Simulation summary

According to r²SCAN, N substituting for O (6-fold site) in Sr2GaTaO6 [I4/m] (1 in 24) has a maximum local spin moment of 0.484 μ_B.
In the lab, CrSiTe3 (R-3) shows an ordered moment of 2.86 μB (layered rhombohedral, single crystal, for Cr, 2 K, dc magnetization). At the vdW-DF-cx level, CrSiTe₃ [R-3, rhombohedral] shows a maximum local spin moment of 3.105 μ_B.
At the PBE level, the (100) surface plane of güggenite (MgCu₂O₃) (8.1 Å thick layer) shows a maximum local spin moment of 0.064 μ_B.
In the lab, LaFeO3 (orthorhombic perovskite, Pnma) shows an ordered moment of 3.9 μB (for Fe). At the LDA level, rhombohedral LaFeO₃ shows a maximum local spin moment of 3.879 μ_B.